{"compound": "C4H10S", "space_group": "P1", "method": "r2SCAN+D3(BJ)", "cell volume per atom [Å3/atom]": 8.8}
{"compound": "ZrTa2Mo2C5", "space_group": "C2/m", "method": "DFT-r2SCAN", "D(E) averaged from about 0.2 eV below to about 0.2 eV above EF [states/eV per atom]": 0.220}
{"compound": "YPt2Ge2", "space_group": "P4/nmm", "system": "at 12 GPa", "method": "DFT-PBEsol", "cell volume per atom [Å3/atom]": 16.8}
{"compound": "BaLaTi2N5", "space_group": "P4/mmm", "system": "on the lattice of BaLaTi2O5", "method": "DFT-PBEsol", "elastic stiffness constant C33 [GPa]": 259.7, "elastic stiffness constant C44 [GPa]": 90.78, "νH": 0.308, "polycrystalline longitudinal elastic wave velocity vl [km/s]": 6.998, "transverse acoustic velocity vT in polycrystalline form [km/s]": 3.685, "elastic Debye temperature θD [K]": 519.3}
{"compound": "Mn7CuO8", "space_group": "P4/mmm", "method": "DFT-r2SCAN", "remark": "not the ground state", "ΔEf [eV atom⁻¹]": -1.71}
{"compound": "AgF2", "space_group": "Cmce", "system": "+1% biaxial strain in the (010) plane", "method": "HSE06+D3(BJ)", "cell volume per atom [Å3/atom]": 14.7, "measured": "unstrained AgF2 (Pbca): volume 13.80 Å³/atom (diffraction)"}
{"compound": "C15 ZrCo2", "method": "PBEsol+DMFT", "long-time d-shell moment in the paramagnet (maximum over sites) [μB]": 0.233, "maximum instantaneous local moment of a d shell [μB]": 1.479, "quasiparticle mass enhancement": 1.413}
{"compound": "SnC2N2Se2", "space_group": "P-1", "method": "r2SCAN+rVV10", "cell parameter a [Å]": 5.014, "unit-cell edge length b [Å]": 5.812, "unit-cell parameter c [Å]": 10.37, "crystal density [g/cm³]": 3.711, "mean distance to the closest neighbouring atom [Å]": 1.494}
{"compound": "2H-WSe2", "system": "+1.12% shear strain between [11-20] and [1-100]", "method": "r2SCAN+rVV10", "calculated lowest direct bandgap [eV]": 1.598, "measured": "unstrained WSe2 (P63/mmc): smallest direct gap 1.62 eV (spectroscopic ellipsometry)"}
{"compound": "LiAlSe2", "space_group": "Pmm2", "method": "DSH", "calculated band-gap energy [eV]": 3.93, "measured": "LiAlSe2 (Pna21): band gap 3.6 eV (powder, optical band gap)"}
{"compound": "BeTl2GeTe4", "space_group": "Fmm2", "method": "PET-MAD-S 1.6 (machine-learned potential)", "maximum phonon frequency at Γ (simulation cell) [cm-1]": 419.6, "energy relative to the I-42m ordering with 100% unlike pairs [meV atom⁻¹]": 17.12}
{"compound": "Ti2Mo5", "space_group": "C2/m", "method": "EAM (force field)", "cell volume per atom [Å3/atom]": 16.0}